Simulation summary

crystal & symmetry & functional & remark & ΔH$_f$ [eV atom⁻¹] & measured \\
\hline
TaTi$_3$Ru$_4$Ni$_4$Pt$_4$ & Immm & PBEsol & - & -0.55 & - \\
Ru$_2$Ni$_3$Al$_5$ & Cmmm & HSE06 & doubtful: it includes the strain energy of another functional's geometry & -0.81 & - \\
Ra$_2$ZnBi$_2$ & Ibam & r2SCAN & doubtful: it includes the strain energy of another functional's geometry & -0.83 & - \\
MnCo$_2$Pd$_3$Ni$_9$ & Cm & GAM & doubtful: it includes the strain energy of another functional's geometry & 0.08 & - \\
KCuTe & P6$_3$/mmc & LDA & doubtful: it includes the strain energy of another functional's geometry & -0.50 & - \\
Yb5Si3 & P63/mcm & r2SCAN & doubtful & -0.60 & formation enthalpy -386.4 kJ/mol (298 K, Knudsen effusion mass spectrometry and weight loss) \\
Cs2RuF2I2Br2 & #69 & PBEsol & - & -1.45 & - \\
CoAg$_2$Cu & Pmm2 & HSE06 & doubtful: the run may have ended in a false, metastable or unconverged electronic or spin state & 0.16 & - \\
CaCu3PdZn2 & Fmm2 & PET-OMAD-S (machine-learned potential) & - & -0.25 & - \\
Sb$_2$STe$_2$ & P2/m & vdW-DF3-opt2 & - & -0.16 & - \\
LiH$_3$Si$_2$O$_6$ & Fdd2 & r2SCAN & - & -2.19 & - \\
TaCo$_2$In & Fm-3m & PET-OMat-S (machine-learned potential) & - & -0.11 & - \\